Simulation summary

| Compound | Symmetry | Case | Theory | Remark | Result | measured |
|---|---|---|---|---|---|---|
| La5Sn3 | No. 193 | - | r²SCAN | - | bulk modulus 48 GPa | - |
| CuZr2N2S2 | P2/m | - | r²SCAN | - | density 5.17 g/cm³; cohesive energy 5.79 eV/atom; states at Fermi level 0.486 per eV per atom | - |
| NiHf(BO3)2 | No. 148 | neutral O monovacancy, O-rich limit | r²SCAN+U | - | formation energy 6.87 eV | - |
| Pb7Ti3O7I12 | No. 147 | - | r²SCAN | - | bulk modulus 13 GPa | - |
| BeWO4 | P6422 | - | HSE | - | volume 16.1 Å³ per atom | - |
| BaAu4In4(1 1 0) | No. 137 | - | r²SCAN | - | surface energy 0.60 J/m² | - |
| Ba7CuFe8As16O44 | No. 6 | - | r²SCAN+U | - | shear modulus 33 GPa; Young's modulus 84 GPa | - |
| RbScAl4CSe6(3 3 1) | No. 216 | - | r²SCAN+rVV10 | perhaps lowered by a distortion | surface energy 0.99 J/m² | - |
| Cu2Sc2O5 | Pna21 | (010) surface | r²SCAN+U | - | surface energy 1.24 J/m² | - |
| CsLa8Zn4Si3AsO9 | No. 11 | - | r²SCAN | - | bulk modulus 81 GPa | - |
| CrTaO4 | No. 109 | - | r²SCAN+rVV10 | - | shear modulus 113 GPa; Young's modulus 294 GPa | CrTaO4 (alloy, P42/mnm): shear modulus 107 GPa, Young's modulus 268 GPa |
| Pr3SbSe3 | No. 161 | - | r²SCAN+rVV10 | 4f moments left out | net magnetic moment 0.00 μB per atom | - |
| RbCuHfSeS2 | No. 63 | - | r²SCAN | - | net magnetic moment 0.00 μB per atom | - |
| Zr2Si | No. 140 | O interstitial defect | r²SCAN | - | change of the cell's net moment with one O atom added 0.00 μB | - |
| GaTaO3 | Pm-3m | - | HSE | - | theoretical least direct gap 1.74 eV; density 7.84 g/cm³ | - |
| α-PdSn2(1 1 0) | - | - | r²SCAN | - | work function 4.36 eV | - |